Simulation summary

We ran PET-MAD-S 1.6 (machine-learned potential) on AuAlAsI (R3m) (+1.6% biaxial strain in the (0001) plane, other dimensions held) and found that its E_strained − E_unstrained is 5.114 meV/atom and its direction-averaged in-plane stress σip (positive for tension) is 1.732 GPa.

We ran r²SCAN on rhombohedral Sr2HgB2O6 (#166) and found that its mean atomic volume is 13.2 A^3/atom.

We ran revPBE on tetragonal Fe5Pt3Ni2 (#123) ((100) plane strained biaxially by -1.5%) and found that its density of states within about 0.2 eV of the Fermi energy is 0.713 states/eV per atom, its spin polarisation near the Fermi level is -52.99 % and its largest on-site spin moment is 2.874 μ_B.

We ran DFT-LDA on ScSnSe2I (I-4m2) and found that its ΔEf is -0.91 eV atom⁻¹.

When orthorhombic TiZr2Ta5Si4 (#35) (uniaxial [010] strain of -3%) is calculated with PET-MAD-S 1.6 (machine-learned potential), the mean atomic volume is 16.4 A^3/atom.

We ran PET-OMAD-S (machine-learned potential) on rhombohedral Hf4C3N (#166) and found that its mean atomic volume is 12.0 A^3/atom.

When NaMo3Se3 (P63/m) (-1% biaxial strain in the (11-20) plane) is calculated with GFN1-xTB (tight binding), the mean atomic volume is 18.7 A^3/atom.

We ran r²SCAN on LaBiSc2O6 (P4/mmm) and found that its mass per unit volume is 6.661 g/cm3, its mean nearest-neighbour (NN) spacing is 2.190 Å, its lattice parameter a is 4.052 Å, its length of lattice vector c is 8.105 Å and its average nearest-neighbor distance at the 12-coordinate Bi site is 2.884 Å.

We ran PET-MAD-S 1.6 (machine-learned potential) on hexagonal ScB2N3 (#187) (remark: doubtful: it includes the strain energy of another functional's geometry) and found that its ΔEf is 0.18 eV atom⁻¹.

In experiments on La3Co2Sn7 (Cmmm), the volume is 24.28 Å³/atom (diffraction). When La3Co2Sn7 (Cmmm) is calculated with GGA-PBE, the mean atomic volume is 24.9 A^3/atom.

We ran GGA-PBEsol on tetragonal Ni8CO (#123) (uniaxial ε_[001] = +3%, ε⊥ = 0) and found that its mean nearest-neighbour (NN) spacing is 1.995 Å, its min. C–1NN distance is 1.820 Å and its largest C–ligand distance in the first coordination shell is 1.850 Å.

When Ga2ScAlO6 (P4/mmm) is calculated with MACE-MPA-0 (machine-learned potential), the mean atomic volume is 12.1 A^3/atom.

When orthorhombic TiNiAl2 (#26) is calculated with GGA-PBEsol, the density of states within about 0.2 eV of the Fermi energy is 0.770 states/eV per atom.

We ran GGA-PBE on a sheet of TaSe2 (-2% uniaxial strain in its plane, at right angles to a shortest lattice vector) and found that its lowest optical phonon frequency at Γ (imaginary shown as negative) is 132.0 cm⁻¹.

When orthorhombic SnPbGe2 (#25) is calculated with GGA-PBEsol, the mean atomic volume is 30.1 A^3/atom.

We ran revPBE on Ga3ScO6 (R3) and found that its me* is 0.30 m0.